formula & space group & expt. & theory & result \\
\hline
Zn$_{5}$La & P6/mmm & formation enthalpy -188.4 kJ/mol (powder, 298 K, solution calorimetry in liquid tin) & r²SCAN & formation enthalpy -0.34 eV/atom \\
AlCuTi$_{2}$ & P4/mmm & - & MACE-MPA-0 (machine-learned potential) & G$_{H}$ 51.51 GPa; VRH Young's modulus 134.8 GPa; ν (Hill average) 0.308; longitudinal acoustic velocity (polycrystalline average) 6.031 km/s; transverse elastic wave velocity in the polycrystal 3.174 km/s; elastic Debye temperature θ$_{D}$ 427.3 K \\